First-principles data

Crystal, Symmetry, System, Theory, Remark, Theoretical energy band gap [eV], measured
SrNiO3, "Pm-3m, No. 221", -, HSE12s, -, 0.00, -
GaO, "P4_12_12, No. 92", -, DSH, -, 5.88, -
Cu9In2Ge, P4/mmm, -, r2SCAN+SOC, -, 0.00, -
Sr2FeZnO6, Fm-3m, at 9 GPa, PBEsol, -, 0.00, -
Ba4SiCl4, C2/m, -, PBEsol, -, 0.18, -
Cd3GeS3Te, "Amm2, No. 38", "(001) biaxial strain, ε = -3%", DD-r2SCANH, -, 1.65, -
Mg2La2Sb2O, "I4/mmm, No. 139", -, PBEsol, -, 0.00, -
ordered ZrS0.2Se1.8, "P3m1, No. 156", "(0001) biaxial strain, ε = -1%", HSEsol, -, 0.76, -
Ni3PdPt4Pb4, "I4mm, No. 107", "(100) biaxial strain, ε = +1.5%", TM, -, 0.00, -
Hf2ZrSnS8, P1, -, HSE06+D3(BJ), -, 1.48, -
K2TiPoO6, "Fm-3m, No. 225", -, HSE06, -, 1.52, -
Ag4In4Se5S3, "P1, No. 1", "(001) biaxial strain, ε = -2%", evGW0@PBEsol, -, 0.88, -
Gd4SnPTe2, Imma, C2/m order with 46% unlike pairs, PBEsol, -, 0.00, -
In5GaAl2Sb8, "Cm, No. 8", "(001) biaxial strain, ε = +2%", PBEsol, -, 0.00, -
IrSn2, "Fm-3m, No. 225", "(001) biaxial strain, ε∥ = +1.6%, ε⊥ = 0", BLYP, -, 0.00, "unstrained IrSn2 (Fm-3m): band gap 0 eV (a metal, no gap)"
N, "C2/m, No. 12", 0.5 GPa, DD-RSH-CAM, -, 14.94, "N2 (Pa-3): optical gap 8.5 eV (film, 6 K, VUV absorption)"
MnCoFe6Pt2Ni6, "Cm, No. 8", -, HSE06, -, 0.00, -
Ni2CoCuIn8, "P422, No. 89", -, rVV10, -, 0.00, -
K3Mg2F7, "I4/mmm, No. 139", -, DD-RSH-CAM, -, 13.56, -
YbMn2Ge2, "I4/mmm, No. 139", "(001) biaxial strain, ε = -1.6%", PBEsol, not the ground state; 4f levels left out, 0.00, -
TlCu2InCl6, "R-3, No. 148", "under uniaxial strain of -2.25% in the [11-20] direction, other dimensions fixed", GW (G0W0@r2SCAN), -, 2.79, -
rock-salt SrO, -, -, N12, -, 3.37, band gap 5.8 eV
Hf2SnS5Se, "P3m1, No. 156", "(0001) biaxial strain, ε∥ = +3%, ε⊥ = 0", HSE06+D3, -, 1.57, -
SrCrO2, "P4/mmm, No. 123", "(100) biaxial strain, ε = +2%", PBE0, -, 2.88, -